{"formula": "ZnGePAs", "sg": "R3m, #160", "case": "at 2 GPa", "xc": "OFR2", "density of states within about 0.2 eV of the Fermi level [states/eV per atom]": 0.059}
{"formula": "Ta₂VRh", "sg": "P4/mmm, #123", "xc": "LDA", "density of states within about 0.2 eV of the Fermi level [states/eV per atom]": 0.871, "mean Fermi velocity [10⁵ m/s]": 3.309}
{"formula": "TiWSi₄", "sg": "F222, #22", "xc": "HSE12s", "density of states within about 0.2 eV of the Fermi level [states/eV per atom]": 0.194}
{"formula": "Y₂C electride", "case": "+4.5% shear strain between [11-20] and [1-100]", "xc": "HISS", "density of states within about 0.2 eV of the Fermi level [states/eV per atom]": 0.385, "mean Fermi velocity [10⁵ m/s]": 2.086, "energy relative to the unstrained cell [meV/atom]": 9.854, "shear stress [GPa]": 3.013}
{"formula": "Zr₂Te", "sg": "P3̄m1, #164", "xc": "mBEEF", "density of states within about 0.2 eV of the Fermi level [states/eV per atom]": 0.454, "mean Fermi velocity [10⁵ m/s]": 2.330}
{"formula": "HfAu₂", "sg": "I4/mmm, #139", "xc": "TPSS", "density of states within about 0.2 eV of the Fermi level [states/eV per atom]": 0.506, "mean Fermi velocity [10⁵ m/s]": 2.919}
{"formula": "BaAu2GaGe", "sg": "I-4m2", "case": "-0.75% biaxial strain in the (110) plane", "xc": "mBEEF", "density of states within about 0.2 eV of the Fermi level [states/eV per atom]": 0.423, "energy relative to the unstrained cell [meV/atom]": 0.439, "mean in-plane stress, positive in tension [GPa]": -0.469}
{"formula": "TiWN₂", "sg": "I4₁/amd, #141", "xc": "r2SCAN", "density of states within about 0.2 eV of the Fermi level [states/eV per atom]": 0.524}
{"formula": "PtPdAgGa", "sg": "P4mm, #99", "case": "on the lattice of PtPdAgAl", "xc": "LDA", "density of states within about 0.2 eV of the Fermi level [states/eV per atom]": 0.253, "mean Fermi velocity [10⁵ m/s]": 9.517}
{"formula": "PtGe₂", "sg": "Pnnm, #58", "case": "+2.4% uniaxial strain along [001]", "xc": "PBEsol", "density of states within about 0.2 eV of the Fermi level [states/eV per atom]": 0.389, "energy relative to the unstrained cell [meV/atom]": 3.095, "uniaxial stress, positive in tension [GPa]": 1.916}
{"formula": "ordered TiS₀.₅Se₁.₅", "sg": "Pm, #6", "case": "+1.5% uniaxial strain along [100]", "xc": "r²SCAN+D3(BJ)", "density of states within about 0.2 eV of the Fermi level [states/eV per atom]": 0.185, "energy relative to the unstrained cell [meV/atom]": 0.572, "uniaxial stress, positive in tension [GPa]": 0.557}
{"formula": "Nb₃WC₂N₂", "sg": "Pmm2, #25", "xc": "HSE06", "density of states within about 0.2 eV of the Fermi level [states/eV per atom]": 0.366}
{"formula": "C16 Zr₂Ni", "sg": "I4/mcm, #140", "xc": "AM05", "density of states within about 0.2 eV of the Fermi level [states/eV per atom]": 1.062}
{"formula": "L12 MnNi₃", "case": "+1% uniaxial strain along [001]", "experiment": "unstrained MnNi3 (Pm-3m): ordered moment = 3.5 μB (for Mn, roughly)", "xc": "TM", "density of states within about 0.2 eV of the Fermi level [states/eV per atom]": 0.752, "mean Fermi velocity [10⁵ m/s]": 3.274, "spin polarisation near the Fermi level [%]": 9.33, "largest spin moment on one atom [μB]": 3.308, "energy relative to the unstrained cell [meV/atom]": 0.584, "uniaxial stress, positive in tension [GPa]": 1.966}
{"formula": "Ga₂BiSbSe₄Te₂", "sg": "Cm, #8", "xc": "LDA", "density of states within about 0.2 eV of the Fermi level [states/eV per atom]": 0.083}
{"formula": "Y₃ZrN₄", "sg": "Cmmm, #65", "xc": "r²SCAN-L", "density of states within about 0.2 eV of the Fermi level [states/eV per atom]": 0.150}